{"formula": "C2Ge2PbSi3", "sg": "P3m1", "xc": "r2SCAN", "density of states within about 0.2 eV of the Fermi level [states/eV per atom]": 0.187}
{"formula": "Hf2N5Ti2Zr", "sg": "I4/mmm", "xc": "WC", "density of states within about 0.2 eV of the Fermi level [states/eV per atom]": 0.379}
{"formula": "InSe4Ta", "sg": "P-6m2", "xc": "r²SCAN+D3(BJ)", "density of states within about 0.2 eV of the Fermi level [states/eV per atom]": 0.773}
{"formula": "RuFe6", "sg": "C2/m", "xc": "PBE", "density of states within about 0.2 eV of the Fermi level [states/eV per atom]": 0.931, "spin polarisation near the Fermi level [%]": 29.63, "largest spin moment on one atom [μB]": 2.405}
{"formula": "rock-salt TiC", "sg": "Fm-3m", "xc": "AM05", "density of states within about 0.2 eV of the Fermi level [states/eV per atom]": 0.150, "shear modulus (Hill average) [GPa]": 191.9, "Young's modulus (Hill average) [GPa]": 465.2, "elastic constant C11 [GPa]": 560.9, "elastic constant C12 [GPa]": 123.3, "elastic constant C44 [GPa]": 175.8, "observed": "shear modulus 186 GPa (face centered cubic), Young's modulus 451 GPa (NaCl type, 298 K), C11 500 GPa, C12 113 GPa, C44 175 GPa (cubic, single crystal, 298 K)"}
{"formula": "Ge2Pd3Pt2Si3", "sg": "P3m1", "case": "at 2.5 GPa", "xc": "PBEsol", "density of states within about 0.2 eV of the Fermi level [states/eV per atom]": 0.395}
{"formula": "B2 RuSi", "xc": "revPBE", "density of states within about 0.2 eV of the Fermi level [states/eV per atom]": 0.131}
{"formula": "TaW", "sg": "Cmmm", "xc": "PBE", "density of states within about 0.2 eV of the Fermi level [states/eV per atom]": 0.766, "mean Fermi velocity [10⁵ m/s]": 6.241, "shear modulus (Hill average) [GPa]": 75.91, "Young's modulus (Hill average) [GPa]": 206.5, "Poisson's ratio (Hill average)": 0.360, "longitudinal speed of sound in a polycrystal [km/s]": 4.425}
{"formula": "N2VZr", "sg": "R-3m", "case": "at 8 GPa", "xc": "r2SCAN", "density of states within about 0.2 eV of the Fermi level [states/eV per atom]": 0.466, "mean Fermi velocity [10⁵ m/s]": 4.465}
{"formula": "O6RuSr2Ti", "sg": "P4/mmm", "xc": "PBEsol", "density of states within about 0.2 eV of the Fermi level [states/eV per atom]": 0.362, "spin polarisation near the Fermi level [%]": 16.57, "largest spin moment on one atom [μB]": 0.367}
{"formula": "beta-Cr2N", "sg": "P-31m", "case": "+1.5% biaxial strain in the (0001) plane", "xc": "r²SCAN+rVV10", "density of states within about 0.2 eV of the Fermi level [states/eV per atom]": 0.942}
{"formula": "TaWS4", "sg": "P-6m2", "case": "+1% biaxial strain in the (0001) plane", "xc": "r2SCAN", "density of states within about 0.2 eV of the Fermi level [states/eV per atom]": 0.388}
{"formula": "C4ScTi3", "sg": "Cmmm", "xc": "PBEsol", "density of states within about 0.2 eV of the Fermi level [states/eV per atom]": 0.271}
{"formula": "NbO2", "case": "2D sheet, +0.5% biaxial strain in its plane", "xc": "PBE", "density of states within about 0.2 eV of the Fermi level [states/eV per atom]": 0.766, "energy relative to the unstrained cell [meV/atom]": 0.836, "mean in-plane stress, positive in tension [N/m]": 1.370}
{"formula": "B2 AlIr", "sg": "Pm-3m", "xc": "PBEsol", "remark": "doubtful", "density of states within about 0.2 eV of the Fermi level [states/eV per atom]": 0.234}
{"formula": "NTa", "sg": "P6_3/mmc", "case": "-1.5% biaxial strain in the (11-20) plane", "xc": "SCAN", "density of states within about 0.2 eV of the Fermi level [states/eV per atom]": 0.146}
{"formula": "CN4Ta2W3", "sg": "Amm2", "case": "+1% uniaxial strain along [001], other dimensions held", "xc": "r2SCAN", "density of states within about 0.2 eV of the Fermi level [states/eV per atom]": 0.326}
{"formula": "AgMo", "sg": "Cmmm", "case": "+2% uniaxial strain along [001], other dimensions held", "xc": "rSCAN", "density of states within about 0.2 eV of the Fermi level [states/eV per atom]": 0.691, "mean Fermi velocity [10⁵ m/s]": 5.611}
{"formula": "Ge4Ni3Pt", "sg": "Cmmm", "xc": "PBE", "density of states within about 0.2 eV of the Fermi level [states/eV per atom]": 0.490}
{"formula": "BiGa2SbTe6", "sg": "Pm", "case": "-2.25% uniaxial strain along [010]", "xc": "PBE+D3(BJ)", "density of states within about 0.2 eV of the Fermi level [states/eV per atom]": 0.366, "energy relative to the unstrained cell [meV/atom]": 2.648, "uniaxial stress, positive in tension [GPa]": -1.316}
{"formula": "L21 Fe2SnTi", "case": "-2.4% biaxial strain in the (001) plane, other dimensions held", "xc": "AM05", "density of states within about 0.2 eV of the Fermi level [states/eV per atom]": 0.244, "mean Fermi velocity [10⁵ m/s]": 1.640}
{"formula": "ordered W0.5Mo0.5N", "sg": "P3m1", "case": "-0.5% uniaxial strain along [11-20]", "xc": "PBE", "density of states within about 0.2 eV of the Fermi level [states/eV per atom]": 0.673, "energy relative to the unstrained cell [meV/atom]": 0.192, "uniaxial stress, positive in tension [GPa]": -0.999}
{"formula": "ordered W0.8Mo0.2", "sg": "R-3m", "case": "+2% biaxial strain in the (0001) plane", "xc": "PBE", "density of states within about 0.2 eV of the Fermi level [states/eV per atom]": 0.465}
{"formula": "CaO6Ru2Sr", "sg": "I-42m", "case": "+3% uniaxial strain along [100]", "xc": "LDA", "density of states within about 0.2 eV of the Fermi level [states/eV per atom]": 0.781, "spin polarisation near the Fermi level [%]": -15.82, "largest spin moment on one atom [μB]": 0.840}